Calculated properties

Task: estimate the SCAN result for a sheet of MoSSe (Imm2) (2 layers).
Answer: E_vac − E_VBM 5.40 eV

Q: What does DFT-r2SCAN give for a (001)-oriented surface of high-temperature clinoenstatite (MgSiO₃) (C2/c) (film 4.9 angstroms in thickness)?
A: The E_vac − E_VBM is 6.01 eV.

Task: estimate the DFT-r2SCAN result for the orthorhombic BaCl₂ (001) surface (Pnma) (film 4.7 angstroms in thickness).
Answer: E_vac − E_VBM 8.13 eV

Task: estimate the PBE+D3(BJ) result for an isolated sheet of Sb₃GaSe₄Te₂ (Cm) (2-layer slab) (remark: doubtful).
Answer: E_vac − E_VBM 4.36 eV

Task: estimate the PBE+D3(BJ) result for a sheet of SnSSe (P3m1) (3 layers) (remark: doubtful).
Answer: E_vac − E_VBM 5.81 eV

Q: What does DFT (LDA) give for the wurtzite ZnO (101̄0) surface (film 11.2 angstroms in thickness)?
A: The E_vac − E_VBM is 6.20 eV.
Experimentally, it has an ionisation energy of 7.82 eV ((10-10) face).

Q: What does DFT (LDA) give for a sheet of CdTeMoO6 (P-421m) (1 layer)?
A: The E_vac − E_VBM is 8.23 eV.

Task: estimate the HSE06@PBE result for a (100)-oriented surface of stishovite (SiO₂) (film 19.0 angstroms in thickness).
Answer: E_vac − E_VBM 9.76 eV
In the lab, SiO2 (amorphous) shows an ionisation energy of 9.4 eV.

Task: estimate the DFT-r2SCAN result for the NaCl-type CaSe (001) surface (film 11.8 angstroms in thickness).
Answer: E_vac − E_VBM 5.02 eV

Task: estimate the PBE+D3(BJ) result for an isolated sheet of ZrSSe (P3m1) (1 ML).
Answer: E_vac − E_VBM 5.76 eV

Task: estimate the PBEsol+D3 result for an isolated sheet of GaIn₂Se₂S (Cm) (1 ML) (remark: doubtful).
Answer: E_vac − E_VBM 5.93 eV

Q: What does MS2 give for an isolated sheet of Hf₃S₄Se₂?
A: The E_vac − E_VBM is 6.20 eV.

Task: estimate the PBEsol+D3(BJ) result for the AlNa₃GeSe (010) surface (Ima2) (film 20.6 angstroms in thickness).
Answer: E_vac − E_VBM 2.14 eV

Q: What does HSE06@PBE give for the Cd₂MgSe₃ (101̄0) surface (P6₃mc) (film 3.8 angstroms in thickness)?
A: The E_vac − E_VBM is 6.32 eV.

Task: estimate the AM05 result for the GaCuSTe (112̄0) surface (R3m) (film 4.0 angstroms in thickness).
Answer: E_vac − E_VBM 5.24 eV

Q: What does DFT-PBEsol give for the wurtzite ZnS (101̄0) surface (film 6.6 angstroms in thickness)?
A: The E_vac − E_VBM is 5.97 eV.
When ZnS (phase not stated) is measured, the ionisation energy is 7.5 eV (photothreshold).

Task: estimate the DFT-PBE result for the (110) surface of CuInTe2 (I-42d) (4.3 Å film).
Answer: E_vac − E_VBM 4.73 eV

Task: estimate the DFT-r2SCAN result for an isolated sheet of Bi₂Sb₄Se₃Te₆ (C2/m) (1 ML).
Answer: E_vac − E_VBM 5.23 eV

Task: estimate the DFT-PBE result for the AlN (110) surface (F4̄3m) (film 6.2 angstroms in thickness).
Answer: E_vac − E_VBM 5.72 eV
Experiment gives AlN (P63mc) an ionisation energy of 9.5 eV (air-exposed epitaxial film, unchanged after sputter and anneal, synchrotron ARUPS).

Task: estimate the SCAN result for the neutral S vacancy in a sheet of GeS (cell size N_atoms = 32) (remark: doubtful).
Answer: E_vac − E_VBM 4.98 eV

Task: estimate the DFT-PBE result for the GaIn₂As₂Sb (112̄0) surface (P3m1) (film 8.8 angstroms in thickness).
Answer: E_vac − E_VBM 4.81 eV

Q: What does DFT-PBEsol give for a (110) film of ScInN2 (about 9 Å thick ({100} on the underlying cubic axes), with Al for the outermost Sc)?
A: The E_vac − E_VBM is 4.37 eV.

Task: estimate the HSE06@PBE result for the 2H-SiC (112̄0) surface (P6₃mc) (d_slab = 10.8 Å, hydrogen termination).
Answer: E_vac − E_VBM 5.64 eV

Q: What does PBEsol+D3(BJ) give for the (11-20) surface of ZnSiN2 (P3m1) (9.1 Å film)?
A: The E_vac − E_VBM is 5.17 eV.

Task: estimate the DFT-PBE result for the ordered Mg₀.₂Zn₀.₈Te (112̄0) surface (R3m) (film 8.8 angstroms in thickness).
Answer: E_vac − E_VBM 5.34 eV

Task: estimate the DFT-r2SCAN result for the ordered InAs₀.₆Sb₀.₄ (100) surface (I4̄m2) (film 6.7 angstroms in thickness).
Answer: E_vac − E_VBM 4.79 eV

Task: estimate the DFT-PBE result for the ordered Sn₀.₅Ge₀.₅Se₀.₅Te₀.₅ (112̄0) surface (R3m) (film 4.2 angstroms in thickness).
Answer: E_vac − E_VBM 4.86 eV

Task: estimate the DFT-HSE06 result for the Pb₃S₂Se (112̄0) surface (P3̄m1) (film 8.6 angstroms in thickness).
Answer: E_vac − E_VBM 5.10 eV

Task: estimate the DFT-HSE06 result for the B3 AlP (110) surface (film 3.8 angstroms in thickness).
Answer: E_vac − E_VBM 6.56 eV

Q: What does HSEsol give for a sheet of Sb2SeTe2?
A: The E_vac − E_VBM is 5.27 eV.

Task: estimate the vdW-DF result for the ordered Ge₀.₇₅Si₀.₂₅ (100) surface (C2/m) (d_slab = 19.5 Å, hydrogen termination).
Answer: E_vac − E_VBM 4.58 eV

Q: What does DFT-PBEsol give for the (001) surface of orthorhombic LaScO3 (Pnma) (11.3 Å film)?
A: The E_vac − E_VBM is 5.57 eV.